Computed values

| Compound | Space group | Case | Functional | Remark | Result | experiment |
|---|---|---|---|---|---|---|
| VPdAu | I4mm, #107 | - | HSE06 | - | N(E) within ~0.2 eV of E$_{F}$ 0.771 states/eV per atom; mean Fermi velocity ⟨v$_{F}$⟩ 4.036 10⁵ m/s | - |
| Sb$_{2}$STe$_{2}$ | R$\bar{3}$m, #166 | - | HSE06+D3 | - | cell parameter a 4.129 Å; c-axis length 29.76 Å; volumetric mass density 6.017 g/cm³; mean nearest-neighbour distance 2.919 Å; mean spacing of neighbouring layers 9.920 Å | a = 4.168, c = 29.483 Å |
| Nb$_{4}$W$_{2}$Mo$_{3}$ | P$\bar{3}$m1, #164 | Sc replacing Nb (14-fold site), 1 in every 16 substituted | PBEsol+DMFT | - | maximum long-time d-shell magnetic moment in the paramagnetic phase 0.075 μ_B; instantaneous d-shell moment (maximum over sites) 1.756 μ_B | - |
| ZrSnS3Se | Imm2 | Ga substituting for Sn, 1 in 4 | r²SCAN | - | cell parameter a 7.119 Å; lattice parameter b 7.632 Å; c-axis length 10.84 Å; average distance from the dopant site to its 6 nearest neighbors 2.605 Å; volumetric strain based on volume per atom -0.852 % | - |
| Zr2FeSi2 | P4/mbm | - | GGA-PBEsol | - | enthalpy of formation -0.82 eV/atom | - |
| Ti$_{4}$VIr$_{3}$ | I4/mmm, #139 | (100) face, 10.8 Å slab | GGA-PBEsol | - | surface energy σ 2.47 J/m² | - |
| SrCoTeO$_{5}$ | C2/c, #15 | (010) face, 9.4 Å slab | r²SCAN | - | total magnetic moment per atom 0.38 Bohr magnetons per atom | - |
| CaMg$_{2}$Rh | Cmcm, #63 | neutral Ca monovacancy, calculated in a cell of 32 atoms | HSE06 | - | N(E) within ~0.4 eV of E$_{F}$ 0.396 states/eV per atom | - |
| LaYPS | R3m, #160 | (11$\bar{2}$0) face, 10.1 Å slab | HSE06 | doubtful: it includes the strain energy of another functional's geometry | surface energy σ 1.25 J/m² | - |
| ZrRuPdGa | I$\bar{4}$m2, #119 | (100) face, 4.2 Å slab | HSE06 | doubtful: it includes the strain energy of another functional's geometry | surface energy σ 1.74 J/m² | - |
| FeSi-type PtAl | - | - | HSEsol | - | N(E) within ~0.4 eV of E$_{F}$ 0.192 states/eV per atom | - |
| CaNbB4 | P6/mmm | - | HSE06 | - | N(E) within ~0.2 eV of E$_{F}$ 0.294 states/eV per atom | - |
| Al$_{2}$AsSb | Cm, #8 | P replacing Sb (site 2 of 3), 1 in every 8 substituted | r²SCAN | - | N(E) within ~0.4 eV of E$_{F}$ 0.260 states/eV per atom | - |
| CdHgS$_{2}$ | I$\bar{4}$2d, #122 | - | HSE06 | - | calculated largest gap near E$_{F}$ 1.238 eV; calculated HOMO-LUMO gap 1.238 eV | - |
| KTaO$_{3}$ | Pm$\bar{3}$m, #221 | P replacing O, 1 in every 24 substituted | r²SCAN | - | net spin magnetic moment per cell 1 μ_B; highest spin moment of any atom 0.485 μ_B | - |
| VRh3 | Pm-3m | W substituting for V, 1 in 8 | HSE06 | - | substitution energy E$_{sub}$ 0.58 eV | - |